Computed values

At the PBE+D3(BJ) level, GeHg₂SnO₅ [P3m1] (at 3 gigapascals) shows a volume of 13.9 Å³/atom.
At the PBEsol level, rock-salt LiCl shows a volume of 16.2 Å³/atom. Experiment gives it a volume of 17.00 Å³/atom (diffraction).